Task: estimate the HSE06@PBE result for zinc blende ZnS (shear strain of +3.6% between the [001] and [110] directions).
Answer: calculated direct gap Eg,dir 3.280 eV
Experiment gives unstrained ZnS (sphalerite, F-43m) a band gap of 3.6 eV.

Q: What does PBEsol give for Rb4 Se4 Zr1 in P-43m (+2% (110) biaxial strain)?
A: The cell volume per atom is 37.8 Å3/atom.

Q: What does PBEsol give for Al2 N1 P1 in P3m1 (-0.75% (0001) biaxial strain)?
A: The strain energy Es is 1.145 meV atom⁻¹ and the average of the two in-plane principal stresses (tension taken as positive) is -1.591 GPa.

Task: estimate the r2SCAN result for Ga1 In1 N2 in P3m1 (+0.75% (0001) biaxial strain) (remark: without LO-TO splitting).
Answer: highest phonon wavenumber at q = 0 (without LO–TO splitting) 654 cm⁻¹

Q: What does PBEsol give for Al2 O5 Zr1 in Cmcm (+2% (001) biaxial strain)?
A: The cell volume per atom is 11.3 Å3/atom.

Q: What does rigid-ion Morse (force field) give for rutile tin dioxide (-1.2% (110) biaxial strain) (remark: without LO-TO splitting)?
A: The highest phonon wavenumber at q = 0 (without LO–TO splitting) is 882 cm⁻¹.
Measurements on unstrained SnO2 (P42/mnm) find a highest zone-centre phonon of 781 cm⁻¹ (Raman).

Q: What does PBEsol give for AuCu3 in R-3m?
A: The formation enthalpy is 0.07 eV atom⁻¹.
Measurements on AuCu3 (phase not stated) find a formation enthalpy of -27.5 kJ/mol, or -0.0712 eV/atom (298 K).

Q: What does PBE give for Cu1 Mg1 O6 Zn4 in P3m1?
A: The ρ_calc is 5.024 g/cm³, the avg. NN distance rNN is 1.990 Å, the cell length a is 3.279 Å, the lattice parameter c is 15.81 Å and the mean Cu-site bond distance (CN = 4) is 1.995 Å.